formula  space group  system  functional  remark  result  observed
K2CoZrO4  I-4, #82  -  r²SCAN+U  -  largest atomic moment 2.49 μB; magnetisation 0.00 T; lead of parallel spins over the best other order -3 meV per magnetic atom  -
K3AuSe2  R-3c, #167  -  r2SCAN  -  density 3.75 g/cm³; energy above competing phases -57 meV/atom; cohesive energy 2.97 eV/atom  -
BiCrO3  R3c  -  r²SCAN+U  -  largest atomic moment 2.40 μB; magnetisation 0.00 T; lead of parallel spins over the best other order -17 meV per magnetic atom  BiCrO3 (C2/c): saturation moment per atom = 0.01 μB (in a saturating field, approximate weak net moment of antiferromagnet, below 120 K); BiCrO3 (monoclinic distorted perovskite, C2/c): ordered moment = 2.55 μB (powder, for Cr, neutron diffraction)
Li6Ga2Pb  P-3m1, #164  spin polarization neglected  r2SCAN  -  volume 16 Å³ per atom  -
RbFeSe2  C2/c, #15  -  HSE06  -  calculated band gap 2.1 eV  -
Sc4B5C3  Pmm2, #25  -  PBE  -  magnetic moment 0.0 μB per atom  -
GdScSb  P4/nmm, #129  -  r²SCAN+rVV10  -  bulk modulus 73 GPa  -
CaGe3Se4  Pm, #6  -  HSE06  -  calculated band gap 1.0 eV  -
Nb3N2  R-3c, #167  -  r2SCAN  -  bulk modulus 288 GPa  -
HfRe2BC  Cmcm, #63  -  PBE  -  formation energy -0.3 eV per atom  -
AgInAl2Te5  P1  -  HSE06 with spin-orbit coupling  -  band gap with spin-orbit coupling in HSE06 1.73 eV; spin splitting at the valence edge in HSE06 32 meV; Rashba coefficient of the valence edge in HSE06 0.39 eV Å; share of the valence edge's spins on one axis in HSE06 99 %; overall share of the valence edge's spins on one axis in HSE06 94 %; spin splitting at the conduction edge in HSE06 2 meV  -
LiZrSn  P63/mmc  -  r2SCAN  -  bulk modulus 84 GPa  -
Ca2BiH  I-42d, #122  spin polarization neglected  PBE  -  formation energy -0.6 eV per atom  -
Ni2MnO4  Imma  -  r²SCAN+U  the magnetic order is undecided  largest atomic moment 2.64 μB; magnetisation 0.16 T; lead of parallel spins over the best other order -48.4 meV per magnetic atom  -
Cs3NiO4  P21/m, #11  double counting: following, kelvin: 600  PBEsol+DMFT at 600 K, paramagnetic  -  paramagnet's gap by DMFT 0.0 eV; mass enhancement by DMFT 1.5; electronic heat capacity coefficient γ by DMFT, per formula unit 63.9 mJ/(mol K²); paramagnet's largest lasting local moment along one axis by DMFT 0.7 μB; largest instantaneous local moment along one axis by DMFT 1.42 μB  -
RbCuF4  P4/nmm, #129  -  r2SCAN  -  formation energy -2.2 eV per atom  -
TiVO4  Cmmm, #65  double counting: following, kelvin: 600  PBEsol+DMFT at 600 K  -  magnetic ions' share of the states at the poorer edge of the gap by DMFT, taken as 0 if there is no gap or a wide band sets it 76 %  -
D03 tricopper antimonide  -  -  r2SCAN  -  formation energy 0.2 eV per atom  Cu3Sb (phase not stated): formation enthalpy = -2.5 kcal/mol (298 K)
InMoF6  Imma, #74  -  PBEsol  -  calculated least direct gap 0.86 eV  -
Zn3MnS4  P3m1, #156  -  r2SCAN  -  density 3.93 g/cm³; energy above competing phases 10 meV/atom; cohesive energy 3.44 eV/atom  -
TaNi3  I4/mmm, #139  spin polarization neglected  r2SCAN  -  calculated band gap 0.0 eV  -
AuBe  P213, #198  -  PBE  -  formation energy -0.1 eV per atom  -
CsTlHfO3  Cmcm  -  r2SCAN  -  magnetic moment 0.0 μB per atom  -
barium manganese carbonate (BaMn(CO3)2)  R-3c, #167  -  r2SCAN  -  magnetic moment 0.0 μB per atom  -